Compound, Space group, Method, PBEsol Reuss bulk modulus K_R at room temperature [GPa], observed
LiPrBr2, P63/mmc, "PBEsol, Reuss's bound at 300 K", 36, -
Ho5Ru2Cu3, R-3m, "PBEsol, Reuss's bound at 300 K", 97.4, -
Zr5CSb3, P63/mcm, "PBEsol, Reuss's bound at 300 K", 122, -
KBaOs4P4, Cmmm, "PBEsol, Reuss's bound at 300 K", 70, -
SnP3, R-3m, "PBEsol, Reuss's bound at 300 K", 43.9, -
cubic yttrium hydride oxide, F-43m, "PBEsol, Reuss's bound at 300 K", 126, -
PaRh2P2, P-3m1, "PBEsol, Reuss's bound at 300 K", 182, -
CrB-type HfAl, -, "PBEsol, Reuss's bound at 300 K", 118.6, -
TmCd3, Cmcm, "PBEsol, Reuss's bound at 300 K", 64, -
BaAu2, P6/mmm, "PBEsol, Reuss's bound at 300 K", 44.3, -
CuGe2P3, Imm2, "PBEsol, Reuss's bound at 300 K", 85.5, "CuGe2P3 (alloy, F-43m): bulk modulus 86.7 GPa"
MgTi2CN2, P-3m1, "PBEsol, Reuss's bound at 300 K", 217.3, -
Li2NiPb, F-43m, "PBEsol, Reuss's bound at 300 K", 57.3, -
beta-MoB, Cmcm, "PBEsol, Reuss's bound at 300 K", 317, "MoB (I41/amd): bulk modulus 311 GPa (powder, angle-dispersive X-ray diffraction in a diamond anvil cell)"
LaTc2P2, I4/mmm, "PBEsol, Reuss's bound at 300 K", 109, -
D022 NbGa3, -, "PBEsol, Reuss's bound at 300 K", 130.8, -
Li4ZnP2, R-3m, "PBEsol, Reuss's bound at 300 K", 46.9, -
AcB2C2, I4/mcm, "PBEsol, Reuss's bound at 300 K", 147, -
DyMg4CuAg4, P4mm, "PBEsol, Reuss's bound at 300 K", 65.5, -
BaSn(PO4)2, R-3, "PBEsol, Reuss's bound at 300 K", 48.2, -
purple gold (AuAl2), -, "PBEsol, Reuss's bound at 300 K", 109.8, -
NbBeSi, P63/mmc, "PBEsol, Reuss's bound at 300 K", 172, -
ThU3B8, P6/mmm, "PBEsol, Reuss's bound at 300 K", 193.1, -
Ca3LuPd4, Im-3m, "PBEsol, Reuss's bound at 300 K", 69.6, -